DFT results

Formula; Space group; Case; expt.; Functional; Remark; Result
MgFe2B2; I4/mmm, #139; -; -; PET-OMat-S (machine-learned potential); not the ground state; wavenumber of the lowest-lying optical phonon at the Brillouin zone centre (negative if imaginary) 238.2 cm⁻¹
NbMoS4; -; isolated sheet, -1% biaxial strain in its plane; -; PBE; -; work function Φ 5.98 eV
AlVS4; Cmmm; -; -; SevenNet-0 (machine-learned potential); without LO-TO splitting; highest-frequency Γ mode without LO–TO splitting 406 cm⁻¹
CaGa2; P63/mmc, #194; at 0.5 GPa; -; PBEsol; -; electronic DOS in a window of about ±0.2 eV centered on the Fermi energy 0.124 states/eV per atom
rutile-type CaBr2; -; at 2 GPa; CaBr2 (Pnnm) at ambient pressure: volume = 32.74 Å³/atom (diffraction); r²SCAN; -; volume 31.8 Å^3/atom
Pd5CdAs; P4/mmm, #123; -2.25% uniaxial strain along [001]; -; r²SCAN; -; "electronic DOS in a window of about ±0.2 eV centered on the Fermi energy 0.330 states/eV per atom; strain-induced change in total energy 3.104 meV per atom; tension-positive uniaxial stress -2.800 GPa"
DyMn6Sn6; P6/mmm, #191; -; -; PBE; -; heat of formation -0.12 eV/atom
SnGe2N4; R3m, #160; -; -; PBEsol; -; "Voigt–Reuss–Hill shear modulus 125.3 GPa; VRH-averaged elastic modulus E 312.4 GPa; elastic modulus C11 399.9 GPa; elastic modulus C12 125.1 GPa; elastic modulus C13 91.85 GPa"